Simulation summary

r²SCAN+rVV10 gives Bi2Sn3Te6 (C2/m, #12) a compression modulus of 34 GPa.
r²SCAN+U predicts that NbO4Ti (Pc, #7) has a compression modulus of 194 GPa.
r²SCAN+rVV10 gives SeSiTi (P4/nmm, #129) a compression modulus of 96 GPa.
PBEsol predicts that AlB2 (P6/mmm, #191) has a compression modulus of 191 GPa. In experiments on it, the bulk modulus is 170 GPa.
r²SCAN+rVV10 gives ReSb2Ta7W2 (P-4m2, #115) a compression modulus of 231 GPa.
PBEsol gives CsBa5Ta4Nb2O18 (Pmmm) a compression modulus of 192 GPa.
r²SCAN predicts that Ni3O6Te (Ia-3, #206) has a compression modulus of 167 GPa.
r²SCAN predicts that YPd3S4 (Pm-3n) has a compression modulus of 116 GPa.
r²SCAN+rVV10 gives SnSr3Te4 (Pm-3m, #221) a compression modulus of 39 GPa.
r²SCAN+rVV10 predicts that ZnCN2 (I-42d) has a compression modulus of 81 GPa.
r²SCAN gives VCr2MnAl (R3m) a compression modulus of 109 GPa.
PBEsol predicts that AgCdCu4Se4Sn2Te4 (P-42m, #111) has a compression modulus of 58 GPa.
r²SCAN gives BaF10Mg3Pb (C2/m, #12) a compression modulus of 72 GPa.
r²SCAN gives LiN3 (C2/m, #12) a compression modulus of 40 GPa. Experiment gives it a bulk modulus of 19.1 GPa (equation of state).
r²SCAN gives OsReRu (Cmcm, #63) a compression modulus of 389 GPa.
r²SCAN predicts that Rb9In4As7 (P-1) has a compression modulus of 18 GPa.
r²SCAN+rVV10 predicts that BeTe (P63mc, #186) has a compression modulus of 61 GPa. As measured, BeTe (zinc blende (B3), F-43m) has a bulk modulus of 66.8 GPa (powder, 300 K).
r²SCAN+rVV10 predicts that BaLiN (P213, #198) has a compression modulus of 43 GPa.
r²SCAN predicts that VRuRh6Ir (Fmm2) has a compression modulus of 289 GPa.
r²SCAN+rVV10 predicts that In2O4Pb (Pnma, #62) has a compression modulus of 149 GPa.
r²SCAN gives Pr4TmPb3Ge (Cmc21) a compression modulus of 56 GPa.
r²SCAN predicts that CdMg14O16Zn (P4/mmm, #123) has a compression modulus of 166 GPa.
r²SCAN gives NiTc (Pmma, #51) a compression modulus of 285 GPa.
r²SCAN+rVV10 gives CuIr2LiSn2Zr2 (R3m, #160) a compression modulus of 165 GPa.
r²SCAN gives AsSc6Se5 (C2/m, #12) a compression modulus of 84 GPa.
r²SCAN gives MgZnCl4 (P2/m) a compression modulus of 17 GPa.
r²SCAN predicts that Al7Fe3N10 (R3m, #160) has a compression modulus of 197 GPa.
r²SCAN gives NaO2Ta (P63/mmc, #194) a compression modulus of 172 GPa.
r²SCAN predicts that Sr2ScGaO5 (Ima2) has a compression modulus of 122 GPa.
r²SCAN predicts that Hf2Zr2CuAu (P4/mmm) has a compression modulus of 128 GPa.
r²SCAN+rVV10 gives MoS2 (R-3m, #166) a compression modulus of 56 GPa. In experiments on MoS2 (P63/mmc), the bulk modulus is 53.4 GPa.
LDA gives Cu3In (I4/mmm, #139) a compression modulus of 149 GPa.